First-principles data

Task: estimate the GGA-PBEsol result for cubic KNaTe (F-43m).
Answer: Poisson's ratio (Hill average) 0.326, longitudinal speed of sound in a polycrystal 3.034 km/s, transverse speed of sound in a polycrystal 1.542 km/s and elastic Debye temperature 152.7 K

Q: What does optB88-vdW give for orthorhombic Al₄Pd₂Cu (Cmmm)?
A: The density of states within about 0.2 eV of the Fermi level is 0.279 states/eV per atom.

Task: estimate the PBEsol+U+SOC result for trigonal CoSr₂BaSi₂O₈ (P-3m1).
Answer: hole mass (harmonic mean over directions) 3.008 m_e, largest spin moment on one atom 2.764 μB and largest orbital moment on one atom, in size 0.173 μB

Q: What does GGA-PBEsol give for LuLiO2 (P63/mmc)?
A: The mean electronic relative permittivity is 3.609, the long-wavelength refractive index (mean over directions) is 1.900 and the birefringence (extraordinary less ordinary index) is -0.263.

Task: estimate the vdW-DF-cx result for α-MoTe₂ (biaxially strained by +2% in the (0001) plane).
Answer: calculated smallest direct gap 0.846 eV
In the lab, unstrained MoTe2 (P63/mmc) shows a smallest direct gap of 1.06 eV (spectroscopic ellipsometry).

Q: What does vdW-DF3-opt2 give for NaAgGa2S4 (I-4)?
A: The volume is 22.2 Å³/atom.

Task: estimate the r²SCAN result for orthorhombic Mg₂GeO₄ (Cmc2₁).
Answer: hole mass (harmonic mean over directions) 1.765 m_e

Q: What does LMBJ give for rhombohedral CaBaS₂ (R-3m) (biaxially strained by +0.8% in the (0001) plane)?
A: The calculated smallest direct gap is 3.599 eV.

Q: What does rMS-RPBEl give for TaTi2Mo5 (I4/mmm)?
A: The volume is 15.9 Å³/atom.

Task: estimate the r²SCAN result for tetragonal Al₂Ag₂La (I4/mmm) (biaxially strained by +0.75% in the (110) plane).
Answer: lattice constant a 4.532 Å, lattice constant c 10.55 Å, density 6.264 g/cm³, mean distance to the nearest neighbour 2.772 Å, shortest distance from Ag to its first shell of neighbours 2.636 Å and longest distance from Ag to its first shell of neighbours 2.636 Å

Task: estimate the HISS result for monoclinic Al₃MoTi₂ (P2/m).
Answer: volume 15.5 Å³/atom

Q: What does vdW-DF2 give for RbRuF6 (R-3m)?
A: The largest spin moment on one atom is 2.002 μB.

Q: What does rVV10 give for trigonal Hf₂SSe₂Te (P3m1)?
A: The bulk modulus is 34 GPa.

Q: What does r²SCAN give for rhombohedral NiSiO₃ (R-3) (-2.25% [0001] uniaxial strain)?
A: The calculated band gap is 2.65 eV.

Q: What does r²SCAN give for monoclinic Li₃H₃I₂ClBr₃ (Cm) ((001) plane strained biaxially by +1%, remaining dimensions unchanged)?
A: The mean distance to the nearest neighbour is 2.006 Å, the shortest distance from Br to its first shell of neighbours is 2.433 Å and the longest distance from Br to its first shell of neighbours is 2.794 Å.

Task: estimate the r²SCAN result for Sc2AlN3 (P-3m1) (-1% biaxial strain in the (0001) plane).
Answer: calculated smallest direct gap 2.225 eV

Q: What does HSE give for tetragonal Ni₂BaP₂ (I4/mmm) ((001) plane strained biaxially by +3.6%, remaining dimensions unchanged) (remark: doubtful: it relaxed to a cell whose proportions differ from the given one's by over 8%)?
A: The calculated band gap is 0.00 eV.
Experimentally, unstrained Ni2BaP2 (122 type, I4/mmm) has a band gap of 0 eV (a metal, no gap).

Q: What does HISS give for La3Y3Bi3Te2Se (Cm) (at 2 GPa)?
A: The density of states within about 0.4 eV of the Fermi level is 0.365 states/eV per atom.

Q: What does GFN1-xTB (tight binding) give for SnSi5 (P3m1)?
A: The elastic constant C44 is 30.38 GPa, the Poisson's ratio (Hill average) is 0.298, the Vickers hardness (empirical estimate) is 5.377 GPa, the longitudinal speed of sound in a polycrystal is 6.354 km/s, the transverse speed of sound in a polycrystal is 3.408 km/s and the elastic Debye temperature is 396.2 K.

Q: What does r²SCAN+D3(BJ)-ATM give for trigonal WSnSrO₆ (P312)?
A: The static dielectric constant is 15.1.

Task: estimate the HSE result for tetragonal Ru₂CaGeP (I4mm).
Answer: bulk modulus 122 GPa

Q: What does DFT-LDA give for tetragonal NiMn₂Cr (P4/mmm) (remark: doubtful)?
A: The density of states within about 0.2 eV of the Fermi level is 1.112 states/eV per atom, the mean Fermi velocity is 1.938 10⁵ m/s, the spin polarisation near the Fermi level is -14.81 % and the largest spin moment on one atom is 2.800 μB.

Task: estimate the GGA-PBEsol result for tetragonal Tl₂AgAsTe₂ (I-4m2).
Answer: lowest optical phonon at the zone centre (negative if imaginary) 24.77 cm⁻¹

Q: What does r²SCAN give for triclinic WScBe₂S₃O₃ (P1) (remark: doubtful: a missing or small moment may come from starting with too little spin, or none)?
A: The density of states within about 0.2 eV of the Fermi level is 0.422 states/eV per atom.